Calculated properties

Cd2Zn4STe5 (P1, #1), neutral S antisite on the Te site (site 4 of 5), 24-atom host supercell by HSE06 hybrid DFT -> theoretical largest energy gap near the Fermi level 1.773 eV, theoretical electronic gap between occupied and empty levels 1.773 eV
V5MoFe2 (I4/mmm, #139) by HSE06 hybrid DFT -> enthalpy of formation 0.10 eV/atom
In4AlP4As(100) surface (I-4m2, #119), film thickness 8.3 Å by optPBE-vdW -> electron affinity 4.11 eV
MgY2ScC (P4/mmm, #123), Hf-for-Sc substitution, substituted fraction x = 1/6 by HSE06 hybrid DFT -> substitution energy 0.10 eV
Y6PtIn2 (P-62m, #189), Hf-for-Y substitution (14-fold site), substituted fraction x = 1/18 by r2SCAN meta-GGA -> unit-cell parameter a 8.629 Å, lattice parameter c 3.907 Å, average distance from the dopant site to its 2 nearest neighbors 2.626 Å, volumetric strain based on volume per atom -1.153 %
Pd6Ga6Al2Cd (R-3) by DFT (PBEsol) -> cell volume per atom 16.3 A^3/atom
chalcopyrite AgInSe2(110) surface (I-42d, #122), film thickness 10.7 Å by HSE06 hybrid DFT -> theoretical min. direct gap 1.877 eV; vs measured: bulk AgInSe2 (I-42d): band gap = 1.19 eV (optical transmission edge)
Li4RuH6 (R-3c, #167), neutral Ru-site vacancy, 44-atom cell, μ_i = μ_i(pure element) by MACE-MPA-0 (machine-learned potential) -> formation energy 4.13 eV
WVS4 (P-3m1), Cr substituting for V, 1 in 6 by PBEsol+DMFT -> largest long-lived d-shell local moment in the paramagnetic state 1.262 μB, highest instantaneous on-site magnetic moment of the d electrons 2.244 μB
1T-PdTe2, Fe-for-Pd substitution, substituted fraction x = 1/9 by HSE06 hybrid DFT (remark: doubtful: it includes the strain energy of another functional's geometry) -> substitution energy 1.59 eV
GeSi7 (C2/m, #12), P-for-Ge substitution, substituted fraction x = 1/6 by r2SCAN meta-GGA -> average distance from the dopant site to its 4 nearest neighbors 2.367 Å, volumetric strain based on volume per atom -0.655 %
TlAlI4 (P21/c), neutral I vacancy (site 1 of 4), 24-atom cell, from the pure elements by r2SCAN meta-GGA -> formation energy 2.85 eV
ScCu6Si2 (P4/mmm, #123), Lu-for-Sc substitution, substituted fraction x = 1/4 by HISS -> average DOS within approximately ±0.4 eV of the Fermi level 0.253 states/eV per atom
AgF2H (R-3m, #166), neutral Ag-site vacancy, 32-atom cell, μ_i = μ_i(pure element) by SevenNet-0 (machine-learned potential) -> formation energy 0.38 eV
GaBP2 (Pmc21, #26), neutral B antisite on the Ga site, 32-atom cell, μ_i = μ_i(pure element) by HSE06 hybrid DFT (remark: doubtful: it includes the strain energy of another functional's geometry) -> formation energy 0.59 eV
In4SnSe8 (R3m, #160), P-for-Se substitution (next to 3 In), substituted fraction x = 1/16 by r2SCAN meta-GGA -> substitution energy 2.47 eV
NiCu5 (P-3m1) by HSE06 hybrid DFT (remark: doubtful: it includes the strain energy of another functional's geometry) -> enthalpy of formation 0.01 eV/atom
LaRh2Zn3 (P6/mmm, #191), Pt-for-Rh substitution, substituted fraction x = 1/12 by HISS -> average DOS within approximately ±0.4 eV of the Fermi level 0.368 states/eV per atom
Y3Co2(10-11) surface (P-3m1, #164), film thickness 9.8 Å by DFT-LDA -> average DOS within approximately ±0.2 eV of the Fermi level 0.766 states/eV per atom
Sc3RhIn3Sn2 (P31m, #157), neutral Sn-site vacancy, 27-atom host supercell by MS0 -> average DOS within approximately ±0.4 eV of the Fermi level 0.452 states/eV per atom
Ti2NbZn3(110) surface (P4/mmm, #123), film thickness 6.0 Å by DFT-LDA -> average DOS within approximately ±0.2 eV of the Fermi level 1.363 states/eV per atom
Zr4NbCN4 (Cm, #8) by HSE06 hybrid DFT -> average DOS within approximately ±0.4 eV of the Fermi level 0.305 states/eV per atom
SrRuIrSi2(100) surface (I-4m2, #119), film thickness 10.4 Å by MVS -> work function φ 3.89 eV
SnGe4Si7 (P3m1, #156) by r2SCAN meta-GGA -> unit-cell parameter a 3.962 Å, lattice parameter c 19.43 Å